DFT results

At the r2SCAN meta-GGA level, InGaAlSb3 [Cm] shows an avg. NN distance at the Sb site (4 neighbors) of 2.725 Å. According to DFT (PBEsol), Ca2CuAl3 [R-3m] (remark: without LO-TO splitting) has a top zone-centre optical mode of 349 1/cm. At the HSE06 hybrid DFT level, B11 TiAu [P4/nmm] (+2.4% uniaxial strain along [001]) (remark: without LO-TO splitting) shows a top zone-centre optical mode of 309 1/cm. At the DFT (PBEsol) level, tetragonal W2Nb2Si7Ge [I4mm] shows a bulk modulus of 203 GPa. According to optPBE-vdW, orthorhombic Ba5SSe4 [Immm] ([010] axis strained by +2.4%, remaining dimensions unchanged) has a strain energy of 4.943 meV/atom and a σ (uniaxial, tension positive) of 1.790 GPa. According to DFT (PBEsol), Fe7Pd [Im-3m] has an elastic stiffness constant C44 of 121.0 GPa, a largest local magnetic moment (spin contribution) of 2.695 μ_B, a polycrystalline Poisson's ratio ν (Hill average) of 0.303, a polycrystalline longitudinal elastic wave velocity vl of 5.858 km/s, a polycrystalline transverse sound velocity of 3.114 km/s and a Debye temperature from elastic constants of 455.0 K. At the r2SCAN meta-GGA level, rock-salt ScP [Fm-3m] shows a volume per atom of 18.9 A^3/atom. When ScP (Fm-3m) is measured, the volume is 18.74 Å³/atom (diffraction). At the HSEsol level, cubic intermetallic CaYCuGa [F-43m] shows an electronic DOS in a window of about ±0.2 eV centered on the Fermi energy of 0.443 states/eV per atom, a mean Fermi velocity ⟨vF⟩ of 5.936 10⁵ m/s, a polycrystalline shear modulus in the Voigt-Reuss-Hill approximation of 32.75 GPa, an E_Hill of 82.84 GPa, an elastic stiffness constant C11 of 83.43 GPa and an elastic stiffness constant C12 of 46.29 GPa. According to PET-OMat-S (machine-learned potential), triclinic In2AlGaB2Sb6 [P1] has a bulk modulus of 52 GPa. At the DFT (PBEsol) level, trigonal SrPbSO6 [P312] shows a static k value of 15.2. According to r2SCAN meta-GGA, rhombohedral yttrium nitride (Y2N) [R-3m] has a volume per atom of 21.0 A^3/atom. According to r2SCAN meta-GGA, CuNiGe3O8 [Cm] has a volume per atom of 10.2 A^3/atom. According to HSE06 hybrid DFT, monoclinic Pb4P2IBr [P2/m] has a volume per atom of 30.8 A^3/atom. At the r2SCAN meta-GGA level, CoPd3 [P4/mmm] (+2% biaxial strain in the (001) plane, other dimensions held) shows an electronic DOS in a window of about ±0.2 eV centered on the Fermi energy of 0.945 states/eV per atom, a mean Fermi velocity ⟨vF⟩ of 3.671 10⁵ m/s, a spin polarization near EF of -64.25 %, a largest local magnetic moment (spin contribution) of 2.291 μ_B and a mean biaxial stress (tension positive) of 7.015 GPa. Experiment gives unstrained CoPd3 (alloy, Fm-3m) an ordered moment of 2 μB (for Co, neutron diffuse scattering). At the DFT (PBEsol) level, Cu2NiPbO4 [P2/m] (remark: not the ground state) shows a net spin moment of 0.24 μB per atom. At the LDA+SOC level, CsCl-type HfRh shows an electronic DOS in a window of about ±0.2 eV centered on the Fermi energy of 0.900 states/eV per atom and a mean Fermi velocity ⟨vF⟩ of 5.522 10⁵ m/s. At the DFT (PBEsol) level, trigonal RbInSbH [P3m1] (remark: doubtful: two programs disagree under PBEsol) shows an ε∞ (isotropic average) of 9.339 and a n_avg (long-wavelength limit, mean over directions) of 3.056. At the AM05 level, Cd2Zn2S3Se [Pmm2] shows an effective mass of electrons of 0.13 m0. According to HISS, CsCl-type RuSi [Pm-3m] (under +3.38% shear between [110] and [001]) has a lowest optical phonon frequency at Γ (imaginary shown as negative) of 190.5 1/cm. According to DFT (PBEsol), rhombohedral Ag2TlPBr6 [R-3] has a volume per atom of 30.0 A^3/atom. At the MACE-MPA-0 (machine-learned potential) level, W4C3 [I4/mmm] shows a bulk modulus of 360 GPa. At the BEEF-vdW level, NiSn [P63/mmc] (on the lattice of IrSn) (remark: doubtful) shows a mean Fermi velocity ⟨vF⟩ of 5.282 10⁵ m/s. At the mBEEF level, orthorhombic Bi2OS2 [Ibam] shows a volume per atom of 22.5 A^3/atom. According to r2SCAN meta-GGA, rhombohedral intermetallic Ag5In [R32] has a room-temperature resistivity of 4.9 μΩ-cm. According to DFT (PBEsol), zircon-type LuVO4 has a static k value of 12.1. At the DFT (PBEsol) level, tetragonal magnesium cadmium mercury selenide (Mg2CdHgSe4) [I-42m] (remark: doubtful) shows an ε∞ (isotropic average) of 6.848 and a n_avg (long-wavelength limit, mean over directions) of 2.617. According to HISS, Zr2MoC [P-6m2] has a calculated electronic band gap of 0.00 eV. At the DFT (PBEsol) level, tetragonal intermetallic La3Zn2Ga [P4/mmm] (remark: without LO-TO splitting) shows a top zone-centre optical mode of 124 1/cm. At the PET-OMAD-S (machine-learned potential) level, rhombohedral MgPbSSe [R3m] (remark: without LO-TO splitting) shows a top zone-centre optical mode of 232 1/cm. According to PET-OMat-S (machine-learned potential), NbW2Au3 [P4/mmm] has a bulk modulus of 205 GPa. According to HSE06 hybrid DFT, Sr2MnO2F2 [I4/mmm] (remark: not the ground state; doubtful: the run may have ended in a false, metastable or unconverged electronic or spin state) has a net spin moment of 0.43 μB per atom. According to r2SCAN meta-GGA, orthorhombic Cu3VS2Te2 [Cmm2] (remark: without LO-TO splitting) has a top zone-centre optical mode of 433 1/cm.